{"formula": "Li2AlGe", "sg": "Fm-3m", "xc": "r²SCAN", "calculated energy band gap [eV]": 0.00}
{"formula": "KTaO3", "sg": "Pm-3m", "xc": "r²SCAN", "atomic volume [Å^3/atom]": 12.7, "experiment": "volume = 12.69 Å³/atom (298 K, diffraction)"}
{"formula": "B2 AgCl", "xc": "r2SCAN+rVV10", "density [g/cm3]": 6.24, "decomposition energy ΔEd (compound minus competing phases) [meV/atom]": 104, "cohesion energy [eV per atom]": 2.81, "experiment": "AgCl (Fm-3m): cohesive energy = 127 kcal/mol; AgCl (cerargyrite, Fm-3m): density = 5.56 g/cm³ (given as specific gravity)"}
{"formula": "NaCu2S2", "sg": "R-3m", "xc": "r2SCAN+rVV10", "net magnetic moment μ [Bohr magnetons per atom]": 0.02}
{"formula": "SrCu4Sn2", "sg": "I4/mcm", "xc": "r²SCAN", "enthalpy of formation [eV per atom]": -0.23}
{"formula": "NH4InBr2", "sg": "P-42m", "xc": "r2SCAN+rVV10", "density [g/cm3]": 3.91, "cohesion energy [eV per atom]": 3.09}
{"formula": "LuRuSi", "sg": "Pnma", "xc": "r²SCAN", "net magnetic moment μ [Bohr magnetons per atom]": 0.00}
{"formula": "CoPS", "sg": "Pca21", "xc": "r²SCAN", "density [g/cm3]": 5.13, "decomposition energy ΔEd (compound minus competing phases) [meV/atom]": -90, "cohesion energy [eV per atom]": 4.30, "experiment": "CoPS (pyrite-type derivative): density = 5.08 g/cm³ (298 K, tetragonal, X-ray density)"}
{"formula": "Cs2K2HgS2", "sg": "P3m1", "xc": "r2SCAN+rVV10", "atomic volume [Å^3/atom]": 40.4}
{"formula": "LiZnN", "sg": "F-43m", "xc": "r²SCAN", "largest principal effective mass of holes [m_e]": 0.87, "vertical energy spacing from the valence band edge to the next band below [eV]": 0.00, "minimum direct CB1–CB2 splitting near the CBM [eV]": 5.00, "smallest energy separation to the next band among states near the valence band maximum [eV]": 0.00}
{"formula": "Mg3Pd4Pb", "sg": "Im-3m", "xc": "r²SCAN", "solar-weighted absorptance of a planar surface [%]": 27, "localized surface plasmon resonance quality factor −ε1/ε2 at 633 nm": 1.46, "633 nm reflectivity [%]": 73, "daylight transmittance at a film thickness of 10 nm [%]": 49, "variation of reflectance R with polarisation at 633 nm [points]": 0}
{"formula": "Th3CoAl3Si2", "sg": "P-62m", "xc": "r²SCAN", "net magnetic moment μ [Bohr magnetons per atom]": 0.11}
{"formula": "Na2Mg4Hg5", "sg": "Ibam", "xc": "r²SCAN", "net magnetic moment μ [Bohr magnetons per atom]": 0.00}
{"formula": "Ba4Bi2O", "sg": "I4/mmm", "xc": "r2SCAN+rVV10", "density [g/cm3]": 6.33, "decomposition energy ΔEd (compound minus competing phases) [meV/atom]": -60, "cohesion energy [eV per atom]": 4.13}
{"formula": "La3Ir4Zn4", "sg": "I-43m", "xc": "PBE", "density [g/cm3]": 10.29, "decomposition energy ΔEd (compound minus competing phases) [meV/atom]": 113, "cohesion energy [eV per atom]": 4.67, "density of states at the Fermi level [per eV per atom]": 0.99}
{"formula": "RbSb(BF4)F3", "sg": "P21", "xc": "r²SCAN", "net magnetic moment μ [Bohr magnetons per atom]": 0.00}
{"formula": "Zn2Pt3O8", "sg": "R-3m", "case": "temperature: 300", "xc": "Boltzmann equation in PET-MAD, on a structure that the potential relaxed and DFT didn't", "fractional contribution of the wave-like channel to κph at T = 300 K from the BTE using a machine-learning potential (MLP) [%]": 1, "Γ_4ph/Γ_total of heat-carrying modes (300 K, BTE, ML potential) [%]": 7, "κ-weighted median phonon MFP (MLIP, BTE, 300 K) [nm]": 161.4}
{"formula": "HfAs", "sg": "P63/mmc", "xc": "r²SCAN", "density [g/cm3]": 10.42, "decomposition energy ΔEd (compound minus competing phases) [meV/atom]": 36, "cohesion energy [eV per atom]": 5.73, "density of states at the Fermi level [per eV per atom]": 0.46}
{"formula": "ScNb2Ru3", "sg": "P-3m1", "xc": "PBEsol with the coupling to phonons", "Sommerfeld coefficient [mJ/(mol K²)]": 12.85}
{"formula": "CaGeSe2", "sg": "Pm", "xc": "r2SCAN+rVV10", "net magnetic moment μ [Bohr magnetons per atom]": 0.00}
{"formula": "Sr3Bi2O3Te3", "sg": "R3m", "xc": "HSE06", "calculated Eg^dir [eV]": 1.61}
{"formula": "ordered K0.5Li2.5Sb", "sg": "R-3m", "xc": "r²SCAN", "static εr": 17.7}
{"formula": "Ni3TlSnSe2", "sg": "R-3m", "xc": "r²SCAN", "remark": "the magnetic order is undecided", "largest atomic magnetic moment [Bohr magnetons]": 0.25, "volume magnetization μ0M [T]": 0.08, "modulus of the electron spin polarization P(EF) [%]": 19, "magnetic energy difference ΔE = E_other − EFM (lowest-energy other order) [meV per magnetic atom]": 1}
{"formula": "NaGaSe2", "sg": "I-42d", "xc": "PBEsol", "density [g/cm3]": 3.99}